BiPS4 in I-4, on the lattice of InPS4 by DFT (LDA) (remark: without LO-TO splitting) → highest Γ-point phonon frequency 539 1/cm
trigonal nickel platinum selenide (NiPtSe2) in #164 by MACE-MPA-0 (machine-learned potential) (remark: without LO-TO splitting) → highest Γ-point phonon frequency 193 1/cm
CuPt-ordered InGaP2 in #160 by MACE-MPA-0+D3(BJ) (machine-learned potential) (remark: without LO-TO splitting) → highest Γ-point phonon frequency 354 1/cm [measured: InGaP2 (alloy, F-43m): highest zone-centre phonon 372 cm⁻¹ (infrared transmission)]
cubic Sn4Se3S in #221 by CHGNet 0.3.0 (machine-learned potential) (remark: without LO-TO splitting) → highest Γ-point phonon frequency 62 1/cm
tetragonal TaGeSi in #107 by MACE-MPA-0 (machine-learned potential) (remark: without LO-TO splitting) → highest Γ-point phonon frequency 258 1/cm
wurtzite CdS in #186, +1% (0001) biaxial strain by DFT (LDA) (remark: without LO-TO splitting) → highest Γ-point phonon frequency 316 1/cm [measured: CdS (F-43m): highest zone-centre phonon 246 cm⁻¹ (film, 4.1 nm, 100 K, in situ resonant Raman)]
monoclinic hafnium tantalum oxide (Hf2Ta3O10) in #12 by MACE-MPA-0 (machine-learned potential) (remark: without LO-TO splitting) → highest Γ-point phonon frequency 611 1/cm
2H-CuGaO2 in P63/mmc, +1.6% biaxial strain in the (0001) plane, other dimensions held by AM05 (remark: without LO-TO splitting) → highest Γ-point phonon frequency 718 1/cm [measured: unstrained CuGaO2 (rhombohedral delafossite, R-3m): highest zone-centre phonon 729 cm⁻¹ (Raman spectroscopy)]
rhombohedral ruthenium iron nickel silicide (Ru2FeNiSi8) in #160 by SevenNet-l3i5 (machine-learned potential) (remark: without LO-TO splitting) → highest Γ-point phonon frequency 409 1/cm
tungsten selenide (WSe2), free-standing 2D crystal by DFT-PBEsol (remark: without LO-TO splitting) → highest Γ-point phonon frequency 309 1/cm
chalcopyrite AgAlTe2 by DFT-PBE (remark: without LO-TO splitting) → highest Γ-point phonon frequency 301 1/cm
monoclinic indium gallium aluminum nitride (In2GaAlN4) in #4, +3% [100]/[010] shear strain by PET-MAD-S 1.6 (machine-learned potential) (remark: without LO-TO splitting) → highest Γ-point phonon frequency 716 1/cm
CuAu-ordered GaAlN2, -1% (001) biaxial strain by DFT-PBE (remark: without LO-TO splitting) → highest Γ-point phonon frequency 684 1/cm
fluorite-type NiSi2, under 3 GPa by DFT-PBE (remark: without LO-TO splitting) → highest Γ-point phonon frequency 325 1/cm
LuTaN2F2 in P-4m2 by SevenNet-0 (machine-learned potential) (remark: without LO-TO splitting) → highest Γ-point phonon frequency 605 1/cm
hexagonal Ru4GeSi in #187 by PET-OMat-S (machine-learned potential) (remark: without LO-TO splitting) → highest Γ-point phonon frequency 304 1/cm
orthorhombic InGaNSb in #25 by DFT-PBE (remark: without LO-TO splitting) → highest Γ-point phonon frequency 520 1/cm
t-ZrO2, uniaxially strained by +1% along [001] by rigid-ion Morse (force field) (remark: doubtful; without LO-TO splitting) → highest Γ-point phonon frequency 716 1/cm [measured: unstrained ZrO2 (tetragonal, P42/nmc): highest zone-centre phonon 648 cm⁻¹ (powder, Raman spectroscopy)]
B1 LiCl, (111) biaxial strain, ε_∥ = +3%, ε_⊥ = 0 by DFT (LDA) (remark: without LO-TO splitting) → highest Γ-point phonon frequency 189 1/cm [measured: LiCl (Fm-3m): highest zone-centre phonon 201 cm⁻¹ (film, far-infrared transmission)]
trigonal Al4TeSe2S in #156, -1.5% (0001) biaxial strain by PBE+D3(BJ) (remark: without LO-TO splitting) → highest Γ-point phonon frequency 469 1/cm
trigonal niobium tantalum nitride (NbTaN2) in #164 by DFT-r2SCAN (remark: without LO-TO splitting) → highest Γ-point phonon frequency 518 1/cm
trigonal CdZnSSe in #156, -1.5% (0001) biaxial strain by Stillinger-Weber (force field) (remark: without LO-TO splitting) → highest Γ-point phonon frequency 434 1/cm
tetragonal Ta3Mo intermetallic in #123 by PET-OMAD-S (machine-learned potential) (remark: without LO-TO splitting) → highest Γ-point phonon frequency 205 1/cm
TaSbBr, sheet, on the lattice of TaAsBr by MACE-MPA-0 (machine-learned potential) (remark: without LO-TO splitting) → highest Γ-point phonon frequency 145 1/cm